DFT-PBE predicts that EuAl2Ga2 (space group I4/mmm, #139) has a density of states within about 0.4 eV of the Fermi level of 0.768 states/eV per atom, a spin polarisation near the Fermi level of 52.20 % and a largest spin moment on one atom of 6.550 μB.

DFT-r2SCAN gives Al4SbP3 (space group P-43m, #215) a hole mass (harmonic mean over directions) of 0.303 m_e, a highest zone-centre vibration of the computed cell of 414.0 cm⁻¹ and an energy of mixing from AlSb and AlP in the F-43m structure of 67.76 meV/atom.

DFT-PBE predicts that a neutral silicon-site vacancy in FeB-type HfSi (supercell of 32 atoms, under hafnium-rich conditions) has a formation energy of 0.90 eV.

SevenNet-0 (machine-learned potential) predicts that the (001) surface of IrPt4 (space group I4/m) (3.9 Å film) has a surface energy of 1.89 J/m2.

DFT-r2SCAN gives Ni3Sn3Bi (space group Cm, #8) a volume of 18.5 Å³/atom.

PBE0@PBE predicts that a (110)-oriented zircon-type ZrSiO4 surface (9.4 Å thick layer) has a calculated smallest direct gap of 7.058 eV.

DFT-PBE gives a (11-20)-oriented AgBiS2 surface (space group R-3m, #166) (4.1 Å thick layer) (remark: doubtful: it includes the strain energy of another functional's geometry) a surface energy of 0.19 J/m2.

DFT-PBE gives a (10-10)-oriented AgLiCl2 surface (space group R-3m, #166) (5.4 Å thick layer) (remark: doubtful: it includes the strain energy of another functional's geometry) a surface energy of 0.14 J/m2.

DFT-PBEsol gives an indium-for-lead substitution in matlockite (PbFCl) (space group P4/nmm, #129) (25% In doping, -1.5% biaxial strain in the (001) plane) (remark: doubtful) a net spin moment of the cell of 0.364 μB and a largest spin moment on one atom of 0.117 μB.

r2SCAN+D3(BJ) gives Li2GaPTe (space group P4/mmm, #123) a density of states within about 0.4 eV of the Fermi level of 0.213 states/eV per atom.

PBE+D3 predicts that the (100) surface of beta-Ga2O3 (space group C2/m) (6.1 Å film) has an ionization energy of 7.06 eV.

DFT-PBEsol predicts that a (100)-oriented CuTiGe surface (space group Cmcm, #63) (7.5 Å thick layer) has a calculated band gap of 0.00 eV.

DFT (LDA) gives the (101) surface of Zr2Si (space group I4/mcm) (10.3 Å film) a density of states within about 0.2 eV of the Fermi level of 0.807 states/eV per atom.

WC gives a (11-20)-oriented Ca2N surface (space group R-3m, #166) (5.3 Å thick layer) a density of states within about 0.2 eV of the Fermi level of 0.604 states/eV per atom.

DFT-PBEsol gives a neutral zinc antisite on the magnesium site (site 2 of 3) in Mg3Zn5O8 (space group P3m1, #156) (calculated in a cell of 48 atoms) a mean outward shift of the defect site's first shell of neighbours of 0.013 Å and a largest shift of a host atom of 0.043 Å.

rev-vdW-DF2 gives the (100) surface of HfZrO4 (space group Cmmm) (13.8 Å film) a calculated band gap of 3.60 eV.

MACE-MPA-0 (machine-learned potential) predicts that WMnAs (space group P4/nmm, #129) (remark: without LO-TO splitting) has a highest zone-center phonon frequency of 294 cm-1.

DFT-PBEsol predicts that Li2Au5 (space group C2/m, #12) has a volume of 16.2 Å³/atom.

DFT-PBEsol gives a film with its surfaces parallel to the (0001) planes of AuAg3 (roughly 9 Å in thickness, outermost Ag sites occupied by Mg) (remark: doubtful) a density of states within about 0.2 eV of the Fermi level of 0.281 states/eV per atom.

revPBE+D3(BJ) predicts that a sheet of SnGeS2Se2 (space group Cm) (1 layer) has a cleavage energy of 0.61 J/m2.

DFT-PBEsol gives a (0001)-oriented ilmenite-type MgSnO3 surface (space group R-3, #148) (4.7 Å thick layer) a surface energy of 0.94 J/m2.

PET-MAD-S 1.6 (machine-learned potential) predicts that bcc In has a volume of 26.4 Å³/atom. In the lab, In (I4/mmm) shows a volume of 26.02 Å³/atom (diffraction).

PET-OMat-S (machine-learned potential) gives SnSi2Ge3 (space group P3m1) a bulk modulus of 59 GPa.

DFT-PBE gives Hf2InC MAX phase (space group P6_3/mmc, #194) ((0001) biaxial strain ε_∥ = +1.5%, ordered-cell indexing) a lattice constant a of 3.374 Å and a lattice constant c of 14.77 Å. In experiments on unstrained Hf2InC (P63/mmc), a = 3.308 Å (powder, X-ray diffraction).